DFT results

## rhombohedral Na3AsSe3 (R3c), silicon substitutional on arsenic (Si_As), 1 in every 4 substituted
r2SCAN meta-GGA results
lattice constant a: 11.87 Å
lattice constant c: 8.650 Å
mean distance from the doped site to its 3 nearest neighbours: 2.280 Å
change in volume per atom: 0.486 %

## tetragonal Nb4WMo3 (P4/mmm), tantalum substitutional on molybdenum (Ta_Mo) (site 1 of 2), 1 in every 12 substituted
r2SCAN meta-GGA results
lattice constant a: 3.225 Å
lattice constant c: 12.91 Å
mean distance from the doped site to its 8 nearest neighbours: 2.820 Å
change in volume per atom: 0.434 %

## monoclinic ZrS3 (P2_1/m), germanium substitutional on sulfur (Ge_S) (site 2 of 3), 1 in every 24 substituted
r²SCAN+D3(BJ) results
lattice constant a: 5.030 Å
lattice constant b: 3.618 Å
lattice constant c: 9.209 Å
mean distance from the doped site to its nearest neighbour: 2.326 Å
change in volume per atom: -0.984 %

## trigonal Nb2Sn4S6Se5Cl (P3m1), distant pair
r²SCAN+D3(BJ) results
lattice constant a: 7.285 Å
lattice constant c: 18.22 Å
shortest distance between the two Cl atoms: 5.146 Å

## hexagonal MoPt3Ni3 (P6_3/m)
r2SCAN meta-GGA results
lattice constant a: 7.056 Å
lattice constant c: 4.317 Å

## monoclinic RaHfS3 (Pm)
DFT (PBEsol) results
lattice constant a: 4.971 Å
lattice constant b: 4.971 Å
lattice constant c: 4.971 Å

## orthorhombic Hf3Pt2PdZnIn2 (Amm2)
r2SCAN meta-GGA results
lattice constant a: 3.434 Å
lattice constant b: 12.95 Å
lattice constant c: 7.437 Å
density: 13.33 g/cm³
mean distance to the nearest neighbour: 2.690 Å
shortest distance between two atoms: 2.559 Å

## CoPt2Pd (R-3m)
DFT (PBEsol) results
lattice constant a: 2.711 Å
lattice constant c: 26.33 Å
density: 16.52 g/cm³
mean distance to the nearest neighbour: 2.618 Å
shortest distance between two atoms: 2.587 Å

## In5As2Sb3 (Cm), Sn substituting for Sb (site 2 of 3), 1 in 9
r2SCAN meta-GGA results
lattice constant a: 14.96 Å
lattice constant b: 4.492 Å
lattice constant c: 11.04 Å
mean distance from the doped site to its 4 nearest neighbours: 2.779 Å
change in volume per atom: -0.488 %

## W3MoSi8 (Cmmm), As substituting for Si (next to 1 Mo, 5 Si and 4 W), 1 in 16
r2SCAN meta-GGA results
lattice constant a: 6.441 Å
lattice constant b: 15.66 Å
lattice constant c: 3.224 Å
mean distance from the doped site to its 10 nearest neighbours: 2.655 Å
change in volume per atom: 1.007 %

## ScHfZr6 (P-6m2)
r2SCAN meta-GGA results
lattice constant a: 6.497 Å
lattice constant c: 5.115 Å

## Mg2Sc3Pd3 (P63/mcm)
r2SCAN meta-GGA results
lattice constant a: 7.933 Å
lattice constant c: 5.509 Å

## Nb3Ir (Pm-3n), Ga substituting for Ir, 25% Ga
r2SCAN meta-GGA results
lattice constant a: 5.149 Å
mean distance from the doped site to its 12 nearest neighbours: 2.882 Å
change in volume per atom: 0.037 %

## monoclinic LaBS3 (P2_1/m)
HSE06 hybrid DFT results
lattice constant a: 5.377 Å
lattice constant b: 6.155 Å
lattice constant c: 7.029 Å
density: 3.715 g/cm³
mean distance to the nearest neighbour: 2.033 Å
β of the conventional cell: 109.0 °

## orthorhombic Ni8ZnSi2 (Immm)
r2SCAN meta-GGA results
lattice constant a: 3.667 Å
lattice constant b: 6.226 Å
lattice constant c: 10.58 Å
density: 8.127 g/cm³
mean distance to the nearest neighbour: 2.350 Å
shortest distance between two atoms: 2.310 Å

## CsHS2O7 (P-1)
HSE06 hybrid DFT results
lattice constant a: 5.500 Å
lattice constant b: 8.172 Å
lattice constant c: 9.063 Å
density: 2.724 g/cm³
mean distance to the nearest neighbour: 1.525 Å
shortest distance between two atoms: 1.012 Å
experiment: a = 5.376, b = 7.847, c = 8.679 Å (crystal structure determination, on the paper's own axes)